Simulation summary

mBEEF gives orthorhombic Cu2SiO3 (space group Cmc21) ((100) biaxial strain, ε = -0.8%) a theoretical smallest direct gap of 1.605 eV.
HSEsol predicts that rhombohedral MgHg3SeTe3 (space group R3m) (in the unit cell of MgCd3SeTe3) has a theoretical band gap of 0.33 eV.
DFT (PBEsol) gives Ti3TaZn2 (space group P-3m1) (remark: doubtful) a resistivity at 300 K of 91.0 μΩ cm.
hybrid DFT (HSE06) gives two-layer pseudowollastonite (monocalcium silicate) (under uniaxial strain of -1.2% in the [001] direction) a theoretical band gap of 6.58 eV.
PET-MAD-S 1.6 (machine-learned potential) predicts that orthorhombic CsZnI3 (space group Cmc21) has a formation energy of -1.32 eV per atom.
DFT (r2SCAN) gives orthorhombic WNi2 (space group Immm) ((001) plane strained biaxially by +2%, remaining dimensions unchanged) a mean distance to the nearest neighbour of 2.535 Å, a shortest distance from Ni to its first shell of neighbours of 2.535 Å and a longest distance from Ni to its first shell of neighbours of 2.685 Å.
mBEEF gives tetragonal W5NbAl2 (space group P-4m2) a formation energy of -0.14 eV per atom.
DFT (r2SCAN) gives rhombohedral BeCdZn2Te4 (space group R3m) a static dielectric constant of 10.2.
MACE-MPA-0 (machine-learned potential) predicts that Mo2TaW2N5 (space group P3m1) has a bulk modulus of 416 GPa.
r²SCAN+rVV10 gives rhombohedral Sn2O3 (ditin trioxide) (space group R-3) ((0001) biaxial strain, ε = +2.4%) a volume of 17.1 Å³ per atom.
hybrid DFT (HSE06) gives tetragonal MoCo (space group P4/mmm) ((001) biaxial strain, ε = -1%) a lowest optical phonon at the zone centre (negative if imaginary) of 177.0 cm⁻¹.
DFT (r2SCAN) predicts that cubic Zr3TiAg4In4 (space group P-43m) has a volume of 22.2 Å³ per atom.
PET-OMat-S (machine-learned potential) predicts that tetragonal LaAgBi2 (space group P4/nmm) has a shear modulus (Hill average) of 26.17 GPa, a Young's modulus (Hill average) of 66.91 GPa, an elastic constant C11 of 85.93 GPa, an elastic constant C12 of 40.26 GPa, an elastic constant C13 of 35.64 GPa and an elastic constant C33 of 64.08 GPa.
DFT (r2SCAN) gives monoclinic InAl2GaAsBi3 (space group Pm) (P = 3 GPa) a theoretical band gap of 0.00 eV.
MACE-MPA-0 (machine-learned potential) gives tetragonal TiV3 (space group P4/mmm) a volume of 14.0 Å³ per atom.
optB88-vdW gives cubic Lu3YO (space group Pm-3m) (P = 0.5 GPa) a lowest optical phonon at the zone centre (negative if imaginary) of 99.77 cm⁻¹.
revTPSS gives tetragonal RbAg3Mg4Sb4 (space group I4mm) (remark: doubtful: it includes the strain energy of another functional's geometry) a formation energy of -0.15 eV per atom.
DFT (r2SCAN) gives PdGe2 (space group Pnnm) a lowest optical phonon at the zone centre (negative if imaginary) of 59.93 cm⁻¹.
optB86b-vdW predicts that BaYAgSSe2 (space group Cmcm) (remark: doubtful: it includes the strain energy of another functional's geometry) has a formation energy of -1.70 eV per atom.
hybrid DFT (HSE06) predicts that trigonal SnSbAsO6 (space group P312) has a theoretical smallest direct gap of 3.040 eV, a hole mass (harmonic mean over directions) of 0.556 m_e, a shear modulus (Hill average) of 49.29 GPa, a Young's modulus (Hill average) of 129.6 GPa, an elastic constant C11 of 262.3 GPa and an elastic constant C12 of 127.5 GPa.
DFT (PBEsol) gives BaTa2O6 (space group C2/m) a formation energy of -3.01 eV per atom.
DFT (PBEsol) predicts that tetragonal ZrTi2InC (space group P4/mmm) has a resistivity times mean free path, ρλ (in the basal plane) of 17.67 10⁻¹⁶ Ω m², a resistivity times mean free path, ρλ (along c) of 13.93 10⁻¹⁶ Ω m², a Poisson's ratio (Hill average) of 0.256, a longitudinal speed of sound in a polycrystal of 6.477 km/s, a transverse speed of sound in a polycrystal of 3.709 km/s and an elastic Debye temperature of 485.9 K.
r²SCAN+D3(BJ) gives monoclinic CoAsO4 (space group C2/m) (P = 2 GPa) a longest distance from Co to its first shell of neighbours of 1.902 Å and a change in volume of -3.925 %.
MACE-MPA-0 (machine-learned potential) gives monoclinic AlVO4 (aluminum orthovanadate) (space group C2/m) a volume of 11.2 Å³ per atom.
PET-OMAD-S (machine-learned potential) predicts that rhombohedral Ge3Sn6C (space group R3m) (P = 6 GPa) (remark: without LO-TO splitting) has a highest zone-center phonon frequency of 550 cm⁻¹.
evGW0@PBEsol gives trigonal Li2SrS2 (space group P-3m1) (in the unit cell of Li2SrSe2) a theoretical smallest direct gap of 4.922 eV.
hybrid DFT (HSE06) gives monoclinic Ta2CuPdAl2 (space group C2/m) a density of states within about 0.2 eV of the Fermi level of 0.451 states/eV per atom.
LMBJ gives monoclinic CdBe3S2Te2 (space group Pm) a hole mass (harmonic mean over directions) of 0.388 m_e.
hybrid DFT (HSE06) gives tetragonal CaLaRu2Sn2 (space group P4mm) ((001) biaxial strain, ε = +4.5%) a density of states within about 0.2 eV of the Fermi level of 0.423 states/eV per atom, an energy relative to the unstrained cell of 55.33 meV/atom and a mean in-plane stress, positive in tension of 7.645 GPa.
mTASK gives rhombohedral Ge3C (space group R-3m) a density of states within about 0.2 eV of the Fermi level of 0.042 states/eV per atom.
DFT (r2SCAN) gives orthorhombic platinum monosilicide (under uniaxial strain of +1% in the [001] direction) a volume of 15.1 Å³ per atom. Experimentally, unstrained PtSi (Pnma) has a volume of 14.79 Å³/atom (diffraction).
PET-OMat-S (machine-learned potential) predicts that trigonal Ga2Al2N3P (space group P3m1) (remark: without LO-TO splitting) has a highest zone-center phonon frequency of 709 cm⁻¹.